Simulation summary

Calculations on KY(TeO3)2 (space group Pnma) with HSEsol yield a theoretical minimum vertical gap between the valence and conduction bands of 4.15 eV. With hybrid DFT (HSE06), we obtain for KEuPSe4 (space group P21/m) a total magnetic moment per atom of 1.00 μB/atom. Calculations on Cu3KS2 (space group No. 12) with hybrid DFT (HSE06) yield an average volume per atom of 18.4 Å³/atom. When it is measured, the volume is 18.23 Å³/atom (diffraction). Calculations on 2H-molybdenum diselenide (space group No. 194) with rev-vdW-DF2 yield an effective isotropic shear modulus μ of 34.7 GPa, a Young's modulus of a randomly oriented polycrystal of 84.2 GPa, an isotropic transverse contraction ratio of 0.213, a C11 of 177 GPa, a C12 of 41.8 GPa and a C13 of 11.8 GPa. Experiment gives it a C11 of 191 GPa (single crystal, micro-Brillouin light scattering) and a C12 of 49 GPa (single crystal, micro-Brillouin light scattering). Calculations on potassium ferrite (KFeO2) (space group No. 61) with MS2 (remark: in its own antiferromagnetic order) yield a total magnetic moment per atom of 0.00 μB/atom. With DFT (LDA), we obtain for barium titanium germanate (Ba2TiGe2O8) (space group No. 35) an electronic dielectric constant of 3.59. With HSE06, corrected for spin-orbit coupling, we obtain for orthorhombic antimony trisulfide a theoretical energy gap of 1.88 eV. Experiment gives it a band gap of 1.7 eV (orthorhombic stibnite, single crystal, optical absorption). With DFT (LDA), we obtain for zincblende indium phosphide an effective isotropic shear modulus μ of 33.9 GPa, a Young's modulus of a randomly oriented polycrystal of 87.8 GPa, an isotropic transverse contraction ratio of 0.295, a C11 of 100 GPa, a C12 of 56.6 GPa and a C13 of 56.6 GPa. In experiments on it, the shear modulus is 33 GPa, the Young's modulus is 92 GPa (zincblende, single crystal, 300 K, any direction within (111) plane, derived from measured elastic constants, ultrasound velocity), the Poisson's ratio is 0.36, the C11 is 102.2 GPa (zinc-blende, single crystal, 298 K, average of three measurements, ultrasound velocity) and the C12 is 57.3 GPa (zinc-blende, single crystal, 298 K, average of three measurements, ultrasound velocity). With SCAN, we obtain for chromium germanium carbide MAX phase an effective isotropic shear modulus μ of 90.3 GPa, a Young's modulus of a randomly oriented polycrystal of 221 GPa, an isotropic transverse contraction ratio of 0.226, a C11 of 264 GPa, a C12 of 105 GPa and a C13 of 64.4 GPa. When it is measured, the shear modulus is 80 GPa (ultrasound), the Young's modulus is 200 GPa (polycrystal) and the Poisson's ratio is 0.29 (211 MAX phase). With LAK, we obtain for defect chalcopyrite zinc indium telluride a formation energy from the elements of -0.55 eV atom⁻¹. With rev-vdW-DF2, we obtain for V4KO10 (space group No. 63) a lattice constant a of 3.663 Å, a cell length b of 11.471 Å and a c lattice constant of 18.952 Å. As measured, it has a = 3.678, b = 11.612, c = 18.633 Å (diffraction, on the paper's own axes). Calculations on lithium metagermanate (Li2GeO3) (space group No. 36) with rev-vdW-DF2 yield an effective isotropic shear modulus μ of 42.2 GPa, a Young's modulus of a randomly oriented polycrystal of 106 GPa, an isotropic transverse contraction ratio of 0.254, a C11 of 128 GPa, a C12 of 45.1 GPa and a C13 of 45.8 GPa. With DFT (r2SCAN), we obtain for rutile tin dioxide (space group No. 136) a theoretical minimum vertical gap between the valence and conduction bands of 1.78 eV. As measured, it has a band gap of 3.5 eV (n-type electrode). With revTPSS, we obtain for Fe2BP3O12 (space group No. 176) a formation energy from the elements of -1.97 eV atom⁻¹. With G0W0 from r2SCAN, we obtain for zincblende beryllium sulfide (space group No. 216) (on the r2SCAN structure) a theoretical energy gap of 4.88 eV. When it is measured, the band gap is 5.5 eV. Calculations on B2 RuSc (space group No. 221) with r2SCAN+D3 yield a formation energy from the elements of -0.58 eV atom⁻¹. Experiment gives it a formation enthalpy of -89 kJ/mol (powder, direct synthesis calorimetry). Calculations on laurite (ruthenium disulfide) with MS2 yield a theoretical minimum vertical gap between the valence and conduction bands of 1.60 eV. When it is measured, the smallest direct gap is 1.85 eV. With revPBE+D3, we obtain for lead fluorobromide (PbBrF) (space group No. 129) a lattice constant a of 4.202 Å and a c lattice constant of 7.596 Å. Measurements on PbBrF (P4/nmm) find a = 4.18, c = 7.59 Å (PbFCl type). Calculations on monoclinic CaSi2O5 with r2SCAN0 yield an average volume per atom of 9.9 Å³/atom. As measured, it has a volume of 10.00 Å³/atom (diffraction). Calculations on La5Ge3 (space group No. 193) with HSE06+D3 yield a spin contribution to the La magnetic moment of 0.13 Bohr magnetons. Calculations on alpha-molybdenum trioxide with PBE0 (remark: it relaxed far from the starting structure) yield a highest zone-center phonon frequency with LO-TO splitting of 1105 cm⁻¹. With vdW-DF-cx, we obtain for thallium lead iodide (TlPbI3) (space group No. 63) a formation energy from the elements of -0.61 eV atom⁻¹. Calculations on kalininite (zinc thiochromite) with r2SCAN, harmonic (remark: without LO-TO splitting) yield a highest phonon wavenumber at q = 0 (without LO–TO splitting) of 386 cm⁻¹. With optB86b-vdW, we obtain for tetragonal barium tungstate (remark: without LO-TO splitting) a highest phonon wavenumber at q = 0 (without LO–TO splitting) of 913 cm⁻¹. Measurements on it find a highest zone-centre phonon of 926 cm⁻¹ (scheelite, single crystal, 300 K, Raman scattering).